{"compound": "zinc oxide (ZnO)", "space_group": "P6_3mc", "system": "+1% biaxial strain in the (11-20) plane", "method": "HSE06", "cell volume per atom [Å³ per atom]": 12.0}
{"compound": "orthorhombic VIr", "method": "HSE06", "cell volume per atom [Å³ per atom]": 13.4, "lab value": "volume = 13.67 Å³/atom (diffraction)"}
{"compound": "Ca3SnSe4", "space_group": "P4/mmm", "method": "vdW-DF3-opt1", "cell volume per atom [Å³ per atom]": 25.8}
{"compound": "Ga3BP4", "space_group": "P-4m2", "method": "LDA", "cell volume per atom [Å³ per atom]": 17.4}
{"compound": "ZrNb3C4", "space_group": "Cmmm", "method": "HSE06", "cell volume per atom [Å³ per atom]": 11.4}
{"compound": "rutile SnO2", "space_group": "P42/mnm", "system": "+1.2% biaxial strain in the (110) plane", "method": "r²SCAN", "cell volume per atom [Å³ per atom]": 12.3, "lab value": "unstrained SnO2 (P42/mnm): volume = 11.91 Å³/atom (diffraction)"}
{"compound": "rubidium magnesium mercury fluoride (Rb2MgHgF6)", "space_group": "Fm-3m", "method": "WC", "cell volume per atom [Å³ per atom]": 15.8}
{"compound": "ZrCuAuZn", "space_group": "F-43m", "method": "MACE-MPA-0 (machine-learned potential)", "cell volume per atom [Å³ per atom]": 16.8}
{"compound": "BaPtNiAs2", "space_group": "I-4m2", "method": "HSE06", "cell volume per atom [Å³ per atom]": 21.4}
{"compound": "Au3SiF7", "space_group": "Cm", "method": "GGA-PBEsol", "cell volume per atom [Å³ per atom]": 18.1}
{"compound": "calcium indium selenide (CaInSe2)", "space_group": "P4/mmm", "method": "PET-OMAD-S (machine-learned potential)", "cell volume per atom [Å³ per atom]": 25.0}
{"compound": "AlB2N3", "space_group": "Imm2", "system": "+2% biaxial strain in the (010) plane", "method": "r²SCAN", "cell volume per atom [Å³ per atom]": 7.5}
{"compound": "Fe-Pt compound Fe5Pt", "space_group": "Cmmm", "method": "EAM (force field)", "cell volume per atom [Å³ per atom]": 11.5}
{"compound": "triclinic CuWO4", "space_group": "P-1", "method": "HISS", "remark": "not the ground state", "cell volume per atom [Å³ per atom]": 11.1, "lab value": "volume = 11.10 Å³/atom (diffraction)"}
{"compound": "lanthanum hafnium oxide (La2Hf2O7)", "space_group": "C2/m", "method": "PBEsol+U", "cell volume per atom [Å³ per atom]": 17.8}
{"compound": "InGaZnO4", "space_group": "R3m", "system": "at 4 GPa", "method": "GGA-PBEsol", "cell volume per atom [Å³ per atom]": 11.4}
{"compound": "YAg2Zn2", "space_group": "I4/mmm", "system": "-1.2% biaxial strain in the (110) plane", "method": "HSE06", "cell volume per atom [Å³ per atom]": 19.5}
{"compound": "WZrS2Se2", "space_group": "P3m1", "system": "+0.8% biaxial strain in the (0001) plane", "method": "rVV10", "cell volume per atom [Å³ per atom]": 22.3}
{"compound": "ScVF6", "space_group": "Fm-3m", "method": "PET-OMat-S (machine-learned potential)", "cell volume per atom [Å³ per atom]": 16.1}
{"compound": "YTi3", "space_group": "Cmcm", "method": "r²SCAN", "cell volume per atom [Å³ per atom]": 20.4}
{"compound": "SrBeAsH", "space_group": "P3m1", "method": "PBEsol+D3(BJ)", "cell volume per atom [Å³ per atom]": 15.2}
{"compound": "Zn2GaAl3O8", "space_group": "R-3m", "method": "GGA-PBEsol", "cell volume per atom [Å³ per atom]": 9.7}
{"compound": "rock salt GaN", "method": "GGA-PBEsol", "cell volume per atom [Å³ per atom]": 9.4, "lab value": "GaN (P63mc): volume = 11.52 Å³/atom (diffraction)"}
{"compound": "molybdenum indium gallium oxide (Mo2InGaO8)", "space_group": "Imm2", "method": "HSE06", "cell volume per atom [Å³ per atom]": 11.2}